Calculated properties

DFT-r2SCAN predicts that YbFe2Ge2 in I4/mmm has a logarithmic derivative of the magnetic moment with respect to volume of 0.59 and a bulk modulus of 94.5 GPa. In the lab, YbFe2Ge2 (I4/mmm) shows a bulk modulus of 161 GPa (powder, 295 K, synchrotron XRD in a diamond anvil cell to 53 GPa).

DFT-r2SCAN gives orthorhombic Sc$_2$Ni$_3$Pt$_3$ in Pmmm a logarithmic derivative of the magnetic moment with respect to volume of 1.23 and a bulk modulus of 188 GPa.

DFT-r2SCAN gives cubic AgCuCr$_4$Se$_8$ in F$\bar{4}$3m a logarithmic derivative of the magnetic moment with respect to volume of 0.60 and a bulk modulus of 75.5 GPa.

DFT-r2SCAN gives tetragonal Ti$_6$ZnGa in P4/mmm a logarithmic derivative of the magnetic moment with respect to volume of 3.81 and a bulk modulus of 110 GPa.

DFT-r2SCAN predicts that TmCo4B in P6/mmm (remark: 4f moments left out) has a logarithmic derivative of the magnetic moment with respect to volume of 1.23 and a bulk modulus of 172 GPa.

DFT-r2SCAN predicts that tetragonal Ta$_5$Mo$_4$Ni in P4/mmm has a logarithmic derivative of the magnetic moment with respect to volume of 4.20 and a bulk modulus of 233 GPa.

DFT-r2SCAN gives cubic Ti$_2$FeCo in Fm$\bar{3}$m a logarithmic derivative of the magnetic moment with respect to volume of 3.11 and a bulk modulus of 149 GPa.

DFT-r2SCAN predicts that tetragonal ZrCo$_4$Ge$_2$ in P4$_2$/mnm has a logarithmic derivative of the magnetic moment with respect to volume of 0.94 and a bulk modulus of 172 GPa.

DFT-r2SCAN predicts that orthorhombic V$_3$Ru$_4$Ge in Pmmm has a logarithmic derivative of the magnetic moment with respect to volume of 3.90 and a bulk modulus of 251 GPa.

DFT-r2SCAN gives orthorhombic La$_2$FePdGe$_4$ in Amm2 a logarithmic derivative of the magnetic moment with respect to volume of 1.15 and a bulk modulus of 89.2 GPa.

DFT-r2SCAN gives Hf2Mn3Si in C2/m a logarithmic derivative of the magnetic moment with respect to volume of 2.28 and a bulk modulus of 111 GPa.

DFT-r2SCAN predicts that rhombohedral Sc$_3$NbCo$_8$ in R3m has a logarithmic derivative of the magnetic moment with respect to volume of 1.71 and a bulk modulus of 152 GPa.